{"formula": "WTiV2O8", "sg": "Pm", "case": "[010], [001] shear strain component = +1.8%", "xc": "RPBE", "computed VBM–CBM gap [eV]": 0.00}
{"formula": "SrAl2SnO6", "sg": "I-42m", "xc": "AM05", "computed VBM–CBM gap [eV]": 0.95}
{"formula": "NiMo2", "sg": "I4/mmm", "xc": "DFT (PBE)", "computed VBM–CBM gap [eV]": 0.00}
{"formula": "reidite (zirconium silicate)", "sg": "I4_1/a", "case": "biaxially strained by +1% in the (001) plane", "xc": "WC", "computed VBM–CBM gap [eV]": 3.96, "measured": "unstrained ZrSiO4 (amorphous): band gap = 6.0 eV"}
{"formula": "Sr2BiTaO6", "sg": "R-3", "case": "biaxially strained by +2% in the (0001) plane", "xc": "DFT (r2SCAN)", "computed VBM–CBM gap [eV]": 2.63}
{"formula": "Hf2ZrVO8", "sg": "Cmmm", "case": "-3.6% biaxial strain in the (001) plane", "xc": "vdW-DF", "remark": "doubtful: the gap is so narrow that the bands may be crossed or inverted", "computed VBM–CBM gap [eV]": 0.04}
{"formula": "ordered InP0.8Sb0.2", "sg": "Imm2", "xc": "revPBE+D3(BJ)", "computed VBM–CBM gap [eV]": 0.00}
{"formula": "Ti3Pt3Ge2Si", "sg": "P3m1", "xc": "DFT (PBEsol)", "computed VBM–CBM gap [eV]": 0.92}
{"formula": "CaMn2Pb2", "sg": "I4/mmm", "case": "spins antiparallel between neighbouring (001) planes", "xc": "r²SCAN+rVV10", "computed VBM–CBM gap [eV]": 0.00}
{"formula": "LiCrNbO4", "sg": "P4_322", "xc": "optB88-vdW", "computed VBM–CBM gap [eV]": 0.00}
{"formula": "WO2Cl2 (tungsten(VI) dichloride dioxide)", "sg": "Pmc2_1", "case": "-3% uniaxial strain parallel to [100]", "xc": "DFT-LDA", "computed VBM–CBM gap [eV]": 1.65, "measured": "unstrained WO2Cl2 (Cc): band gap = 2.8 eV (UV-vis diffuse reflectance)"}
{"formula": "ordered W1.5Mo1.5BP", "sg": "Amm2", "case": "biaxially strained by -1% in the (001) plane", "xc": "SCAN", "computed VBM–CBM gap [eV]": 0.00}
{"formula": "ordered Hf0.6Zr0.4S2", "case": "atomically thin sheet", "xc": "DFT (PBE)", "computed VBM–CBM gap [eV]": 1.24}
{"formula": "ordered Sc0.5Al0.5N", "sg": "Cm", "xc": "WC", "computed VBM–CBM gap [eV]": 3.15}
{"formula": "YSc2Al2N5", "sg": "I4mm", "xc": "DFT (PBEsol)", "computed VBM–CBM gap [eV]": 0.36}
{"formula": "Zn3SSeTe", "sg": "P3m1", "case": "biaxially strained by +0.75% in the (0001) plane", "xc": "HSE06@PBE", "computed VBM–CBM gap [eV]": 1.12}
{"formula": "tetragonal rutile tin dioxide", "case": "biaxially strained by +0.5% in the (001) plane", "xc": "DFT (PBEsol)", "computed VBM–CBM gap [eV]": 0.51, "measured": "SnO2 (P42/mnm): band gap = 3.6 eV (n-type)"}
{"formula": "Cs2AgScCl6", "sg": "Fm-3m", "xc": "hybrid DFT (HSE06)", "computed VBM–CBM gap [eV]": 4.94}
{"formula": "PbCdTe2", "sg": "R-3m", "case": "+1% biaxial strain in (0001), no Poisson relaxation", "xc": "DFT (PBEsol)", "computed VBM–CBM gap [eV]": 0.00}
{"formula": "Ta4VC5", "sg": "C2/m", "case": "pressure: 9 GPa", "xc": "DFT (r2SCAN)", "computed VBM–CBM gap [eV]": 0.00}
{"formula": "CrVO4 (chromium vanadate)", "sg": "Cmmm", "case": "-1% uniaxial strain parallel to [001]", "xc": "DFT (PBEsol)", "computed VBM–CBM gap [eV]": 0.00, "measured": "unstrained CrVO4 (phase II): band gap = 2.6 eV"}
{"formula": "GeSc2Se2Te2", "sg": "C2", "case": "C2 configuration", "xc": "r²SCAN0", "computed VBM–CBM gap [eV]": 1.67}
{"formula": "Hf2WSiO8", "sg": "I-4m2", "xc": "LAK", "computed VBM–CBM gap [eV]": 0.00}
{"formula": "ordered Hf0.25Zr0.5Ti0.25O2", "sg": "P-42m", "case": "pressure: 5 GPa", "xc": "DFT (PBEsol)", "computed VBM–CBM gap [eV]": 3.43}
{"formula": "Pt2CoNiSi8", "sg": "R3m", "xc": "RPBE", "computed VBM–CBM gap [eV]": 0.00}
{"formula": "ordered Sc2Se0.5Te2.5", "sg": "Cm", "xc": "DFT-LDA", "remark": "doubtful: the gap is so narrow that the bands may be crossed or inverted", "computed VBM–CBM gap [eV]": 0.14}
{"formula": "brookite TiO2", "sg": "Pbca", "xc": "HSE03", "computed VBM–CBM gap [eV]": 3.51, "measured": "band gap = 3.0 eV (brookite)"}
{"formula": "Ta4C3Si", "sg": "P6_3/mmc", "xc": "DFT (PBEsol)", "computed VBM–CBM gap [eV]": 0.00}
{"formula": "ordered ZnS0.5Se0.5", "sg": "P-4m2", "case": "biaxially strained by +2.4% in the (110) plane", "xc": "hybrid DFT (HSE06)", "computed VBM–CBM gap [eV]": 2.45}
{"formula": "Mo4InS8", "sg": "F-43m", "xc": "DFT (PBEsol)", "computed VBM–CBM gap [eV]": 0.00}
{"formula": "CuAu-I Al0.5Ga0.5As", "case": "+1% uniaxial strain parallel to [100]", "xc": "GW (G0W0 from PBE)", "computed VBM–CBM gap [eV]": 1.79}
{"formula": "Be2LiZnAl2", "sg": "Pm", "xc": "DFT (PBEsol)", "computed VBM–CBM gap [eV]": 0.00}